Simulation summary

* MgHfTi<sub>2</sub>O<sub>7</sub> (#5), neutral interstitial titanium, supercell size: 33 atoms: HSE06 (remark: doubtful: two programs disagree under PBEsol) calculated largest eigenvalue gap in the neighborhood of the Fermi level 2.791 eV, total spin moment m<sub>s</sub> of the cell 4 Bohr magnetons
* KCdN<sub>3</sub>O<sub>6</sub> (#146): r²SCAN+D3(BJ) calculated largest eigenvalue gap in the neighborhood of the Fermi level 2.646 eV, calculated E<sub>gap</sub> (HOMO-LUMO) 2.646 eV
* Mg<sub>2</sub>GeO<sub>4</sub> (magnesium orthogermanate) (#227), oxygen-site carbon, 1 out of 32: GW (G0W0 from r²SCAN) calculated largest eigenvalue gap in the neighborhood of the Fermi level 4.496 eV, calculated E<sub>gap</sub> (HOMO-LUMO) 4.496 eV [measured: Mg2GeO4 (spinel, Fd-3m): optical gap = 5.1 eV (film, spectroscopic ellipsometry)]
* InAl<sub>3</sub>P<sub>4</sub> (#160): DD-r²SCANH calculated largest eigenvalue gap in the neighborhood of the Fermi level 2.102 eV, calculated E<sub>gap</sub> (HOMO-LUMO) 2.102 eV
* MgCdGe<sub>2</sub>P<sub>4</sub> (#82), phosphorus-site selenium, 1 out of 16: r²SCAN+D3(BJ) calculated largest eigenvalue gap in the neighborhood of the Fermi level 1.141 eV, calculated E<sub>gap</sub> (HOMO-LUMO) 0.000 eV
* MgZnSi<sub>2</sub>P<sub>4</sub> (#82): evGW0@PBEsol calculated largest eigenvalue gap in the neighborhood of the Fermi level 1.892 eV, calculated E<sub>gap</sub> (HOMO-LUMO) 1.892 eV
* Sr<sub>2</sub>GeO<sub>4</sub> (strontium orthogermanate) (#40): PBEsol calculated largest eigenvalue gap in the neighborhood of the Fermi level 3.248 eV, calculated E<sub>gap</sub> (HOMO-LUMO) 3.248 eV
* YCuSe<sub>2</sub> (#14), yttrium-site scandium, 1 out of 8: HISS calculated largest eigenvalue gap in the neighborhood of the Fermi level 2.253 eV, calculated E<sub>gap</sub> (HOMO-LUMO) 2.253 eV
* PbCd3Se2Te2 (Pm), neutral Te-on-Pb antisite, 32-atom cell: HSE06 calculated largest eigenvalue gap in the neighborhood of the Fermi level 1.327 eV, calculated E<sub>gap</sub> (HOMO-LUMO) 1.327 eV
* anorpiment (arsenious sulfide), sulfur-site bromine (site 5 of 6), 1 out of 24: r²SCAN0 calculated largest eigenvalue gap in the neighborhood of the Fermi level 2.433 eV, calculated E<sub>gap</sub> (HOMO-LUMO) 2.433 eV, total spin moment m<sub>s</sub> of the cell 1 Bohr magnetons, largest on-site spin moment 0.317 Bohr magnetons [measured: undoped As2S3 (amorphous): optical gap = 2.27 eV]
* CdI2-type silicon(IV) sulfide, silicon-site lead, 1 out of 9: r²SCAN+rVV10 calculated largest eigenvalue gap in the neighborhood of the Fermi level 0.920 eV, calculated E<sub>gap</sub> (HOMO-LUMO) 0.920 eV
* GaSe (gallium monoselenide) (#187), gallium-site chromium (site 1 of 2), 1 out of 16: HSE06+D3(BJ) calculated largest eigenvalue gap in the neighborhood of the Fermi level 0.613 eV, calculated E<sub>gap</sub> (HOMO-LUMO) 0.000 eV, total spin moment m<sub>s</sub> of the cell 3 Bohr magnetons, largest on-site spin moment 3.483 Bohr magnetons [measured: undoped GaSe (layered bulk, P-6m2): band gap = 2.1 eV (photoluminescence)]
* MgHgTe<sub>2</sub> (#31), mercury-site silver, 1 out of 8: TM calculated largest eigenvalue gap in the neighborhood of the Fermi level 0.813 eV, calculated E<sub>gap</sub> (HOMO-LUMO) 0.000 eV
* Pt3S2Se4, sheet: HSEsol calculated largest eigenvalue gap in the neighborhood of the Fermi level 2.007 eV, calculated E<sub>gap</sub> (HOMO-LUMO) 2.007 eV
* CuGa2AsS2 (I-4m2), Ge substituting for Ga, 1 in 10: HSE06 (remark: doubtful) calculated largest eigenvalue gap in the neighborhood of the Fermi level 0.726 eV, total spin moment m<sub>s</sub> of the cell 0.000 Bohr magnetons, largest on-site spin moment 0.000 Bohr magnetons
* InS (indium(II) sulfide) (#58), sulfur-site iridium, 1 out of 16: HSE06 calculated largest eigenvalue gap in the neighborhood of the Fermi level 1.508 eV, calculated E<sub>gap</sub> (HOMO-LUMO) 0.000 eV [measured: undoped InS (Pnnm): band gap = 1.9 eV (single crystal, 300 K, optical measurements)]